compound & symmetry & system & experimental value & method & remark & result \\
\hline
VNbO₄ & #109 & - & - & SevenNet-l3i5 (machine-learned potential) & - & average volume per atom 12 Å³/atom \\
Ru₂ZnSi (110) & #123 & 6.2 Å slab & - & PBEsol & - & density of electronic states g(E) within roughly 0.2 eV on either side of the Fermi level 1.044 states/eV per atom \\
KCaCO₃F (112̄0) & #187 & 10.2 Å slab & - & PBE+D3(BJ) & - & ionization energy 5.6 eV \\
AgCu & #166 & - & - & EAM (force field) & without LO-TO splitting & ω_max(Γ) 210 1/cm \\
SnPb₂Mg₃Se₆ (010) & #12 & 12.4 Å slab & - & PBE0@PBE & - & ionization energy 5.0 eV \\
NbMoN₂ & #187 & neutral Nb vacancy, supercell size: 48 atoms, reference: pure elements & - & r2SCAN & - & E_f 0.3 eV \\
ordered Sc₀.₇₅Al₀.₂₅N (010) & #12 & 6.2 Å slab & - & r²SCAN+D3(BJ) & - & electron affinity 2.2 eV \\
GaAlS₃ (100) & #12 & 22.7 Å slab & - & revPBE & doubtful: it includes the strain energy of another functional's geometry & γ_surf -0.1 J/m² \\
Ta₃Nb₂VN₆ & #174 & - & - & PET-OMat-S (machine-learned potential) & - & E_form -1.1 eV per atom \\
orthorhombic germanium(II) selenide & - & 2D form, number of layers: 1 & GeSe (orthorhombic (GeS-type, Pnma)): ionisation energy = 5.47 eV (photoemission) & r2SCAN & - & ionization energy 4.6 eV \\
Ni₂GaAl₂ (112̄0) & #156 & 4.0 Å slab & - & PBEsol & - & ⟨dNN⟩ 2.403 Å; distance between the top and bottom atomic planes of the slab 2.183 Å; separation of the closest pair of atoms 2.387 Å \\
La2O3 & P-3m1 & under -1% of biaxial strain in the (0001) plane & unstrained La2O3 (P-3m1): band gap = 5.4 eV (single crystal, optical absorption edge) & PBE0@PBE & - & calculated largest gap near EF 6.422 eV; calculated highest occupied to lowest unoccupied eigenvalue gap 6.422 eV \\
Cd₂MgSe₃ (100) & #119 & 8.6 Å slab & - & PBEsol & - & ionization energy 5.9 eV \\
scheelite-type CaZnF₄ (001) & - & 11.0 Å slab & - & r2SCAN & - & calculated direct band gap 5.775 eV \\
ordered W₀.₅Mo₀.₅Si₂ & #65 & - & - & PET-MAD-S 1.6 (machine-learned potential) & without LO-TO splitting & ω_max(Γ) 436 1/cm \\
Ti2NBr & P-6m2 & - & - & PBE & without LO-TO splitting & ω_max(Γ) 397 1/cm \\
indium metal (In) & #139 & substitutional Cd atom, 1 in every 27 substituted & - & r2SCAN & - & density of electronic states g(E) within roughly 0.4 eV on either side of the Fermi level 0.417 states/eV per atom \\
InGaO3 & R-3 & - & InGaO3 (P63/mmc): volume = 11.42 Å³/atom (diffraction) & SevenNet-l3i5 (machine-learned potential) & - & average volume per atom 12 Å³/atom \\
Sn₃SeS₅ & #146 & - & - & r²SCAN+D3(BJ) & doubtful: it includes the strain energy of another functional's geometry & formation energy referenced to the P3̄m1 phases of SnS₂ and SnSe₂ 3.320 meV atom⁻¹ \\
Sr₂HfZrO₆ (100) & #87 & 5.7 Å slab & - & HSE06@PBE & - & calculated band-gap energy 5.1 eV \\
CuO & P42/mmc & (101) surface, 12.6 Å film & - & LDA & doubtful: it includes the strain energy of another functional's geometry & γ_surf 0.9 J/m² \\
V₂MnFe & #123 & - & - & PBEsol & - & net magnetic moment μ 0.1 μB per atom \\
TiSnSe₄ & #164 & neutral Ti vacancy, supercell size: 24 atoms, reference: pure elements & - & rev-vdW-DF2 & doubtful: it includes the strain energy of another functional's geometry & E_f 4.9 eV \\
ordered Hf₀.₅Ti₀.₅Si₂ & #38 & neutral Si vacancy (site 2 of 4), supercell size: 30 atoms, reference: pure elements & - & PBEsol & - & E_f 1.0 eV \\
In₃AlGa₂N₆ (101̄0) & #157 & 15.2 Å slab & - & HSE06@PBE & - & calculated direct band gap 1.620 eV \\
ordered BiI₀.₅Br₀.₅ & #12 & - & - & MACE-MPA-0+D3(BJ) (machine-learned potential) & doubtful: the cell and its end members may not have kept one structure & formation energy referenced to the C2/m phases of BiI and BiBr -0.036 meV atom⁻¹ \\
molybdic anhydride-II & - & N incorporated on the O sublattice (site 2 of 3), 1 in every 24 substituted & - & rVV10 & - & total magnetization of the cell 1 Bohr magnetons; maximum local spin moment 0.544 Bohr magnetons \\
α-cristobalite-like carbon dioxide (100) & - & 8.2 Å slab & - & LDA & - & ionization energy 9.2 eV \\
wurtzite indium monoantimonide (112̄0) & - & 6.9 Å slab & InSb (F-43m): electron affinity = 4.59 eV (300 K) & revTPSS & - & electron affinity 4.2 eV \\
CdGePAs & R3m & (11-20) surface, 8.1 Å film & - & PBE & - & ionization energy 4.8 eV \\
rutile vanadium(IV) oxide & #136 & - & - & LDA & - & density of electronic states g(E) within roughly 0.2 eV on either side of the Fermi level 0.774 states/eV per atom \\
gallium monoarsenide (GaAs) & - & - & volume = 22.59 Å³/atom (diffraction) & PBE & doubtful & average volume per atom 24 Å³/atom \\